DFT results

| Formula | Symmetry | Case | Theory | Remark | Result | measured |
|---|---|---|---|---|---|---|
| TiI2O7 | Cmc21 | Se substituting for O (site 1 of 4), 1 in 28 | DD-RSH-CAM | - | calculated widest gap near the Fermi level 2.960 eV; calculated gap between filled and empty levels 2.960 eV | - |
| Cd2HgZnTe4 | P-42m | Mn substituting for Zn, 1 in 4 | HSE06 | - | calculated widest gap near the Fermi level 1.207 eV; calculated gap between filled and empty levels 1.207 eV; net spin moment of the cell 5 μB; largest spin moment on one atom 4.459 μB | - |
| RbH3O2 | Cmc21 | Na substituting for Rb, 1 in 6 | HSE06 | - | calculated widest gap near the Fermi level 5.831 eV; calculated gap between filled and empty levels 5.831 eV | - |
| Mo4S7Te | Cm | neutral Mo vacancy (site 2 of 4), 24-atom cell | r2SCAN+D3(BJ) | - | calculated widest gap near the Fermi level 0.471 eV; calculated gap between filled and empty levels 0.471 eV | - |
| LN-type ZnTiO3 | - | tantalum substitutional on zinc, 1 of 8 replaced | HSE06 | - | calculated widest gap near the Fermi level 3.069 eV; calculated gap between filled and empty levels 0.724 eV; net spin moment of the cell 3 μB; largest spin moment on one atom 0.733 μB | undoped ZnTiO3 (R-3): band gap 3.1 eV |
| Ge7S2Se4Te | Cm, monoclinic | neutral tellurium on the sulfur site (site 1 of 2), calculated in a cell of 42 atoms | HSEsol | - | calculated widest gap near the Fermi level 0.372 eV; calculated gap between filled and empty levels 0.372 eV | - |
| Y2Te3 | Fddd | - | PBEsol | - | calculated widest gap near the Fermi level 0.354 eV; calculated gap between filled and empty levels 0.354 eV | - |
| In4Ga3As7 | P1, triclinic | neutral indium monovacancy (site 4 of 4), calculated in a cell of 28 atoms | HSE06 | - | calculated widest gap near the Fermi level 0.452 eV; calculated gap between filled and empty levels 0.000 eV | - |
| ZrTi2SnS8 | P2/m, monoclinic | antimony substitutional on tin, 1 of 4 replaced | HSE06+D3(BJ) | - | calculated widest gap near the Fermi level 0.204 eV; calculated gap between filled and empty levels 0.000 eV | - |
| Cd3Hg3Zn2Se8 | Cmm2, orthorhombic | neutral selenium monovacancy (next to 3 Hg and 1 Zn), calculated in a cell of 32 atoms | GW (G0W0 from r2SCAN) | - | calculated widest gap near the Fermi level 1.186 eV; calculated gap between filled and empty levels 1.186 eV | - |
| Sr4HfCoO8 | Cmmm | neutral O vacancy (next to 1 Hf), 28-atom cell | r2SCAN | doubtful | calculated widest gap near the Fermi level 0.552 eV; calculated gap between filled and empty levels 0.536 eV | - |
| CuI | P-3m1, trigonal | - | HSE06+D3(BJ) | - | calculated widest gap near the Fermi level 2.987 eV; calculated gap between filled and empty levels 2.987 eV | CuI (sphalerite, F-43m): band gap 3.06 eV (298 K) |
| Mg3Zn4Se7 | R3m, rhombohedral | neutral selenium monovacancy (site 4 of 7), calculated in a cell of 42 atoms | r2SCAN | - | calculated widest gap near the Fermi level 1.939 eV; calculated gap between filled and empty levels 1.939 eV | - |
| X1-La2SiO5 | - | calcium substitutional on lanthanum (8-fold site), 1 of 8 replaced | HSE06 | - | calculated widest gap near the Fermi level 4.309 eV; calculated gap between filled and empty levels 1.920 eV; net spin moment of the cell 1 μB; largest spin moment on one atom 0.830 μB | La2SiO5 (P21/c): optical gap 4.94 eV (undoped, indirect-allowed Tauc plot, diffuse reflectance) |
| Mg2AgInS4 | I-42m, tetragonal | - | HSE06 | - | calculated widest gap near the Fermi level 2.863 eV; calculated gap between filled and empty levels 2.863 eV | - |
| Li4HgP2 | R-3m, rhombohedral | - | HSE03 | - | calculated widest gap near the Fermi level 1.008 eV; calculated gap between filled and empty levels 1.008 eV | - |
| epsilon-In2S3 | - | palladium substitutional on indium, doped with 6.25% palladium | PBEsol+SOC | doubtful: the moment doesn't fit the electron count, so bands are partly filled on this k-mesh | calculated widest gap near the Fermi level 0.590 eV; calculated gap between filled and empty levels 0.000 eV | undoped In2S3 (I41/amd): band gap 2.1 eV |
| MoI3 | Pmmn, orthorhombic | neutral molybdenum on the iodine site (site 2 of 4), calculated in a cell of 32 atoms | HSE06 | - | calculated widest gap near the Fermi level 1.494 eV; calculated gap between filled and empty levels 1.494 eV; net spin moment of the cell 1 μB; largest spin moment on one atom 2.335 μB | - |
| Cu2GaAlTe4 | I-42m | Li substituting for Cu, 1 in 8 | HISS | - | calculated widest gap near the Fermi level 1.496 eV; calculated gap between filled and empty levels 1.496 eV | Cu2GaAlTe4 (alloy, I-42d): band gap 1.42 eV (nanostructure) |
| SnGe2STe2 | Pm | - | HSE06 | - | calculated widest gap near the Fermi level 1.128 eV; calculated gap between filled and empty levels 1.128 eV | - |
| Cd8S5SeTe2 | Pmm2, orthorhombic | neutral selenium on the tellurium site, calculated in a cell of 32 atoms | PBEsol | - | calculated widest gap near the Fermi level 0.404 eV; calculated gap between filled and empty levels 0.404 eV | - |
| rutile GeO2 | - | tellurium substitutional on germanium, doped with 12.5% tellurium | r2SCANh | - | calculated widest gap near the Fermi level 1.636 eV; calculated gap between filled and empty levels 1.636 eV | undoped GeO2 (rutile, P42/mnm): band gap 4.68 eV |
| Zn3S2Se | P6_3mc, hexagonal | - | PBEsol+D3(BJ) | - | calculated widest gap near the Fermi level 1.502 eV; calculated gap between filled and empty levels 1.502 eV | - |
| 2H-ScCuO2 | P63/mmc | - | DD-r2SCANH | - | calculated widest gap near the Fermi level 3.995 eV; calculated gap between filled and empty levels 3.995 eV | ScCuO2 (phase not stated): optical gap 3.3 eV |
| LaSF | P6_3/mmc, hexagonal | - | EV93 | - | calculated widest gap near the Fermi level 2.283 eV; calculated gap between filled and empty levels 2.283 eV | LaSF (P4/nmm): band gap 2.71 eV (powder, diffuse reflectance) |
| Al6C3N2 | R-3m | In substituting for Al (next to 1 C and 3 N), 1 in 18 | HSE06 | - | calculated widest gap near the Fermi level 0.548 eV; calculated gap between filled and empty levels 0.548 eV | - |
| 3R-AgAlO2 | - | - | r2SCAN+rVV10 | - | calculated widest gap near the Fermi level 1.871 eV; calculated gap between filled and empty levels 1.871 eV | optical gap 3.6 eV (powder, diffuse reflectance) |
| RbCaCl3 | R3c, rhombohedral | neutral rubidium on the calcium site, calculated in a cell of 40 atoms | DD-PBE0 | - | calculated widest gap near the Fermi level 6.822 eV; net spin moment of the cell 1 μB; largest spin moment on one atom 0.115 μB | - |
| HfSnGe2O8 | Pm, monoclinic | sulfur substitutional on oxygen (site 6 of 8), 1 of 32 replaced | HSE06 | - | calculated widest gap near the Fermi level 2.579 eV; calculated gap between filled and empty levels 2.579 eV | - |
| InAl7As8 | Pmm2, orthorhombic | neutral arsenic monovacancy (site 5 of 6), calculated in a cell of 32 atoms | r2SCAN | doubtful | calculated widest gap near the Fermi level 0.524 eV | - |
| Cs3FeBr5 | I4/mcm, tetragonal | selenium substitutional on bromine (next to 1 Fe), 1 of 20 replaced | r2SCAN+rVV10 | doubtful | calculated widest gap near the Fermi level 1.127 eV | - |
| SrTa2O6 | Pnma, orthorhombic | ruthenium substitutional on tantalum, 1 of 8 replaced | HSE06 | - | calculated widest gap near the Fermi level 2.617 eV; calculated gap between filled and empty levels 2.617 eV; net spin moment of the cell 3 μB; largest spin moment on one atom 1.778 μB | undoped SrTa2O6 (orthorhombic, Pnma): band gap 4.4 eV |